DFT results

[HSE06+D3] HfTiSnS₆ (#148), +2.25% axial strain in the [112̄0] direction: lattice constant c = 35.99 Å, density = 4.430 g/cm³, mean distance to the nearest neighbour = 2.482 Å, shortest distance from S to its first shell of neighbours = 2.406 Å, longest distance from S to its first shell of neighbours = 2.593 Å, mean transverse strain = -0.520 %
[r2SCAN meta-GGA] Ti4Ni5Ga (P4/mmm) (remark: doubtful): lattice constant c = 14.65 Å
[HSE06 hybrid DFT] RbKH₂I₄ (#97), -1.5% axial strain in the [100] direction: lattice constant c = 27.40 Å, density = 3.491 g/cm³, mean distance to the nearest neighbour = 2.370 Å, shortest distance from K to its first shell of neighbours = 3.727 Å, longest distance from K to its first shell of neighbours = 3.828 Å, mean transverse strain = 0.569 %
[HSE06 hybrid DFT] SiGe (#187), under biaxial strain of -0.75% in the (101̄0) plane: lattice constant c = 12.74 Å, density = 3.972 g/cm³, mean distance to the nearest neighbour = 2.377 Å, shortest distance from Ge to its first shell of neighbours = 2.384 Å, longest distance from Ge to its first shell of neighbours = 2.460 Å, strain normal to the (10-10) plane = 0.332 %
[r2SCAN meta-GGA] SrAlGeH (#156), under biaxial strain of +1% in the (101̄0) plane: lattice constant c = 5.040 Å, density = 3.963 g/cm³, mean distance to the nearest neighbour = 2.119 Å, strain normal to the (10-10) plane = -0.449 %; vs measured: unstrained SrAlGeH (P3m1): c = 4.969 Å (295 K, powder X-ray diffraction)
[HSE06+D3] C₁₆H₂₄Cl₂N₂O₄ (#2) (remark: doubtful: two programs disagree under rVV10): lattice constant c = 10.27 Å; vs measured: a = 5.124, b = 8.706, c = 10.451 Å (on the paper's own axes)
[r2SCAN meta-GGA] Ti₂InAl (#123), under biaxial strain of -1.6% in the (100) plane: lattice constant c = 8.210 Å, density = 5.767 g/cm³, mean distance to the nearest neighbour = 2.798 Å, shortest distance from In to its first shell of neighbours = 2.849 Å, longest distance from In to its first shell of neighbours = 3.013 Å, strain normal to the (100) plane = 0.984 %
[r2SCAN meta-GGA] Cu₃Ag₃In₂ (#166), under biaxial strain of -3% in the (101̄0) plane: lattice constant c = 13.31 Å, density = 9.732 g/cm³, mean distance to the nearest neighbour = 2.756 Å, shortest distance from Cu to its first shell of neighbours = 2.756 Å, longest distance from Cu to its first shell of neighbours = 2.927 Å, strain normal to the (10-10) plane = 3.845 %
[r2SCAN meta-GGA] Ca₂HfBiO₆ (#146), +3% axial strain in the [11̄00] direction: lattice constant c = 14.54 Å, density = 6.630 g/cm³, mean distance to the nearest neighbour = 2.145 Å, shortest distance from Ca to its first shell of neighbours = 2.321 Å, longest distance from Ca to its first shell of neighbours = 2.503 Å, mean transverse strain = -1.022 %
[r2SCAN meta-GGA] Sc4BSb2 (I4/mmm), -1% biaxial strain in the (100) plane: lattice constant c = 14.69 Å, density = 4.758 g/cm³, mean distance to the nearest neighbour = 2.471 Å, shortest distance from B to its first shell of neighbours = 2.256 Å, longest distance from B to its first shell of neighbours = 2.329 Å, strain normal to the (100) plane = 0.307 %
[r2SCAN meta-GGA] Ti₄MoCu₃ (#123), -0.8% axial strain in the [100] direction: lattice constant c = 12.11 Å, density = 6.712 g/cm³, mean distance to the nearest neighbour = 2.672 Å, shortest distance from Cu to its first shell of neighbours = 2.662 Å, longest distance from Cu to its first shell of neighbours = 3.142 Å, mean transverse strain = 0.295 %
[HSE06+D3] POCl3 (Pmn21) (remark: doubtful: two programs disagree under rev-vdW-DF2): lattice constant c = 5.238 Å
[DFT (PBEsol)] Na2MnSiSe4 (P-4), -0.5% biaxial strain in the (100) plane: lattice constant c = 8.834 Å, density = 3.655 g/cm³, mean distance to the nearest neighbour = 2.473 Å, shortest distance from Se to its first shell of neighbours = 2.286 Å, longest distance from Se to its first shell of neighbours = 2.471 Å, strain normal to the (100) plane = 0.445 %
[HSE06 hybrid DFT] Ba2LaTaO6 (R-3), -1.5% biaxial strain in the (11-20) plane: lattice constant c = 14.57 Å, density = 7.252 g/cm³, mean distance to the nearest neighbour = 2.170 Å
[HSE06 hybrid DFT] Rb₂LiAuH₆ (#139), +1% axial strain in the [100] direction: lattice constant c = 9.995 Å, density = 3.810 g/cm³, mean distance to the nearest neighbour = 1.940 Å, shortest distance from H to its first shell of neighbours = 1.634 Å, longest distance from H to its first shell of neighbours = 1.774 Å
[r2SCAN meta-GGA] HfCoGa₂ (#63) (remark: doubtful: two programs disagree under PBEsol): lattice constant c = 6.352 Å
[DFT (PBEsol)] VSn₄ (#121), +1% axial strain in the [100] direction: lattice constant c = 6.465 Å, density = 7.373 g/cm³, mean distance to the nearest neighbour = 2.722 Å, shortest distance from V to its first shell of neighbours = 2.722 Å, longest distance from V to its first shell of neighbours = 2.745 Å, mean transverse strain = -0.387 %
[r2SCAN meta-GGA] Pb₃CdSe₄ (#123), under biaxial strain of +2% in the (100) plane: lattice constant c = 12.33 Å, density = 7.576 g/cm³, mean distance to the nearest neighbour = 2.949 Å, shortest distance from Cd to its first shell of neighbours = 2.858 Å, longest distance from Cd to its first shell of neighbours = 3.056 Å, strain normal to the (100) plane = -1.467 %
[r2SCAN meta-GGA] Ti₂Mo₂Ru (#139), -1.2% axial strain in the [100] direction: lattice constant c = 15.76 Å, density = 8.541 g/cm³, mean distance to the nearest neighbour = 2.658 Å, shortest distance from Ru to its first shell of neighbours = 2.666 Å, longest distance from Ru to its first shell of neighbours = 2.666 Å, mean transverse strain = 0.269 %
[DFT (PBEsol)] IrCu₂Ni (#139), under biaxial strain of -1.6% in the (100) plane: lattice constant c = 7.209 Å, density = 13.28 g/cm³, mean distance to the nearest neighbour = 2.523 Å, shortest distance from Cu to its first shell of neighbours = 2.516 Å, longest distance from Cu to its first shell of neighbours = 2.593 Å, strain normal to the (100) plane = 2.446 %
[r2SCAN meta-GGA] Lu₃O (#193), under biaxial strain of +1.6% in the (101̄0) plane: lattice constant c = 5.641 Å, density = 10.24 g/cm³, mean distance to the nearest neighbour = 2.371 Å, shortest distance from Lu to its first shell of neighbours = 2.358 Å, longest distance from Lu to its first shell of neighbours = 2.410 Å, strain normal to the (10-10) plane = -1.103 %
[rev-vdW-DF2] W₃VSe₈ (#187), under biaxial strain of -1.6% in the (101̄0) plane: lattice constant c = 25.63 Å, density = 8.520 g/cm³, mean distance to the nearest neighbour = 2.522 Å, shortest distance from V to its first shell of neighbours = 2.478 Å, longest distance from V to its first shell of neighbours = 2.490 Å, strain normal to the (10-10) plane = 0.505 %
[HSE06 hybrid DFT] Ga₄Al₂PSb₅ (#146), under biaxial strain of -4.5% in the (101̄0) plane: lattice constant c = 20.07 Å, density = 5.216 g/cm³, mean distance to the nearest neighbour = 2.490 Å, shortest distance from Sb to its first shell of neighbours = 2.565 Å, longest distance from Sb to its first shell of neighbours = 2.685 Å, strain normal to the (10-10) plane = 3.215 %
[r2SCAN meta-GGA] Y₄Zn₃In (#166), under biaxial strain of -1% in the (112̄0) plane: lattice constant c = 24.86 Å, density = 5.925 g/cm³, mean distance to the nearest neighbour = 3.020 Å, shortest distance from Zn to its first shell of neighbours = 2.998 Å, longest distance from Zn to its first shell of neighbours = 3.613 Å, strain normal to the (11-20) plane = 0.589 %
[HSE06 hybrid DFT] Fr2NaLiSe2 (P-4m2), -1.5% uniaxial strain along [100]: lattice constant c = 8.261 Å, density = 5.370 g/cm³, mean distance to the nearest neighbour = 3.117 Å, shortest distance from Na to its first shell of neighbours = 2.832 Å, longest distance from Na to its first shell of neighbours = 2.857 Å, mean transverse strain = 0.402 %
[r2SCAN meta-GGA] dolomite-type MgCdC₂O₆, -4.5% axial strain in the [112̄0] direction: lattice constant c = 15.84 Å, density = 4.189 g/cm³, mean distance to the nearest neighbour = 1.461 Å, shortest distance from Mg to its first shell of neighbours = 2.028 Å, longest distance from Mg to its first shell of neighbours = 2.092 Å, mean transverse strain = 1.684 %; vs measured: unstrained MgCdC2O6 (R-3): a = 4.782, c = 15.697 Å (powder XRD)
[r2SCAN meta-GGA] Au₉In₃Bi₂Sb (#146) (remark: doubtful): lattice constant c = 18.34 Å, longest distance from In to its first shell of neighbours = 3.598 Å
[DFT (PBEsol)] InAlS3 (P63/mmc), +2% biaxial strain in the (10-10) plane: lattice constant c = 15.51 Å, density = 3.802 g/cm³, mean distance to the nearest neighbour = 2.427 Å, shortest distance from S to its first shell of neighbours = 2.261 Å, longest distance from S to its first shell of neighbours = 2.679 Å, strain normal to the (10-10) plane = -2.118 %
[HSE06 hybrid DFT] CsMg₄SbAs₂ (#123), under biaxial strain of +2% in the (100) plane: lattice constant c = 11.38 Å, density = 3.473 g/cm³, mean distance to the nearest neighbour = 2.862 Å, shortest distance from Mg to its first shell of neighbours = 2.630 Å, longest distance from Mg to its first shell of neighbours = 3.247 Å, strain normal to the (100) plane = -0.520 %
[r2SCAN meta-GGA] Pt₄Cu₃ (#146), -1.5% axial strain in the [11̄00] direction: lattice constant c = 6.630 Å, density = 16.67 g/cm³, mean distance to the nearest neighbour = 2.642 Å, shortest distance from Cu to its first shell of neighbours = 2.612 Å, longest distance from Cu to its first shell of neighbours = 2.740 Å, mean transverse strain = 0.558 %
[HSE06 hybrid DFT] In2Al4P5Sb (P3m1), +1% biaxial strain in the (10-10) plane: lattice constant c = 20.07 Å, density = 3.570 g/cm³, mean distance to the nearest neighbour = 2.432 Å, shortest distance from P to its first shell of neighbours = 2.370 Å, longest distance from P to its first shell of neighbours = 2.559 Å, strain normal to the (10-10) plane = -0.668 %
[r2SCAN meta-GGA] Ba3V2O8 (R-3m), +0.5% uniaxial strain along [1-100]: lattice constant c = 21.32 Å, density = 5.144 g/cm³, mean distance to the nearest neighbour = 1.932 Å, shortest distance from V to its first shell of neighbours = 1.703 Å, longest distance from V to its first shell of neighbours = 1.722 Å, mean transverse strain = -0.143 %; vs measured: unstrained Ba3V2O8 (R-3m): density 5.14 g/cm³; unstrained Ba3V2O8 (R-3m): a = 5.762, c = 21.287 Å (diffraction)